| Crystal | Space group | Case | Theory | Remark | Average volume per atom [Å^3/atom] | experiment |
|---|---|---|---|---|---|---|
| Zn5S2SeTe2 | C2/m, #12 | - | r²SCAN | - | 20.1 | - |
| TaWV2S8 | Pmm2, #25 | - | HSE06+D3(BJ) | - | 17.0 | - |
| NiCu2In4 | R-3m, #166 | +2% biaxial strain parallel to (0001) | GGA-PBEsol | - | 19.2 | - |
| CsBaSrO6I | R3 | - | r²SCAN | doubtful | 18.8 | - |
| Ti6Ga2N | I4/mmm, #139 | - | GGA-PBEsol | - | 14.5 | - |
| SrCu2Te2 | I4/mmm, #139 | - | PET-MAD-S 1.6 (machine-learned potential) | - | 24.4 | - |
| Co5Si | Cmmm, #65 | - | HSE | doubtful | 11.4 | - |
| Hf3SnH | Pm-3m, #221 | - | HSE | - | 17.5 | - |
| BaSr3O4 | Cmmm, #65 | - | TPSS | - | 18.4 | - |
| Ti6Al3CN2 | Cm | - | MACE-MPA-0 (machine-learned potential) | - | 13.4 | - |
| ilmenite-type calcium metastannate | - | [11-20] axis strained uniaxially by -2% | GGA-PBEsol | - | 13.2 | unstrained CaSnO3 (R-3): volume 13.29 Å³/atom (diffraction) |
| tungsten monophosphide | P6_3/mmc, #194 | initial structure: NiAs type | GGA-PBEsol | - | 14.2 | WP (Pnma): volume 14.39 Å³/atom (diffraction) |
| GeSi3 | R-3 | - | GGA-PBEsol | - | 18.6 | - |
| Zn4SeTe3 | P3m1 | - | r²SCAN | - | 27.1 | - |
| PbZn2CdSe2Te2 | Cm, #8 | - | HISS | - | 29.3 | - |
| In4GaN5 | I-4, #82 | - | GGA-PBEsol | - | 14.6 | - |
| YLa2Al2 | Cmmm, #65 | - | GGA-PBEsol | - | 29.1 | - |
| NbTiPtSe6 | P3m1 | - | HSE06+D3(BJ) | - | 20.3 | - |
| Sr2ZrTiO6 | C2/m, #12 | - | r2SCAN+D3(BJ)-ATM | - | 12.8 | - |
| ZrAu | P4/mmm, #123 | - | PBEsol+SOC | - | 18.9 | - |
| PdPt3Sn4 | Pm | - | r²SCAN | - | 19.6 | - |
| RuGe | P6/mmm, #191 | - | r²SCAN | - | 16.6 | - |
| Cu2ZnI4 | I-42m, #121 | - | GFN1-xTB (tight binding) | - | 32.8 | - |
| dihafnium selenide | P6_3/mmc, #194 | - | revTPSS | - | 20.4 | - |
| TiIn3 | I4/mmm | - | PET-OMAD-S (machine-learned potential) | - | 20.5 | - |
| orthorhombic diantimony triselenide | Pnma, #62 | -2% biaxial strain parallel to (010) | r2SCAN+D3(BJ) | - | 26.9 | unstrained Sb2Se3 (Pnma): volume 26.92 Å³/atom (diffraction) |
| Bi2Te2Se | C2/m, #12 | - | rVV10 | - | 34.0 | - |
| AgHf2Ti | P4/mmm | - | HISS | - | 19.8 | - |
| Ta3Pb | Cmmm, #65 | - | GGA-PBEsol | - | 18.7 | - |
| InGa4Sb5 | R3m | +2.4% biaxial strain in the (0001) plane | GGA-PBEsol | - | 30.8 | - |
| HfTi3Ge2 | I4mm, #107 | - | DFT-LDA | - | 16.1 | - |
| CaMgAgY | F-43m | +1.2% uniaxial strain along [110] | PET-OMat-S (machine-learned potential) | - | 26.5 | - |